First-principles data

At the r2SCAN level, epsilon-CoSi shows a bulk modulus of 247 GPa. Experimentally, it has a bulk modulus of 207 GPa.

According to r2SCAN, KAg(NO3)F in P212121 has a bulk modulus of 27 GPa.

At the HSE06 level, CuMgNi2O4 in I4/mcm, #140 shows a mean altermagnetic splitting in HSE06 of 0.334 eV.

According to r2SCAN+U, MnF3 in C2/c has a spin polarisation of a current along its best direction of 0.00 %, a largest altermagnetic splitting of 0.00 eV, a mean altermagnetic splitting of 0.000 eV and a lead of the best altermagnetic order over the best other of -57.6 meV per magnetic atom.